B2 ZrRu (Pm-3m, cubic); PBEsol; volume 17 Å³ per atom [experimental value: volume = 17.16 Å³/atom (diffraction)]
Ba2SrTi3O9 (Cm, monoclinic), +1% biaxial strain in the (001) plane, other dimensions held; PBE+U; mean electron effective mass 0.73 electron masses
O3-NaScO2 (R-3m, rhombohedral); PET-OMat-S (machine-learned potential); lowest optical phonon at the zone centre (negative if imaginary) 155.8 cm⁻¹
Li2HgPb (P6_3/mmc, hexagonal); r2SCAN; theoretical band gap 0.0 eV
ordered Zr0.25Ti0.75O2 (Cmmm, orthorhombic); r2SCAN; volume 11 Å³ per atom
AlWN2 (P-6m2, hexagonal); PET-OMAD-S (machine-learned potential); formation energy -0.6 eV per atom
Li2S3 (Cmc2_1, orthorhombic); PBEsol; bulk modulus 29 GPa
Ga2CS (P3m1, trigonal), +2% biaxial strain in the (0001) plane; LDA; lowest optical phonon at the zone centre (negative if imaginary) 98.72 cm⁻¹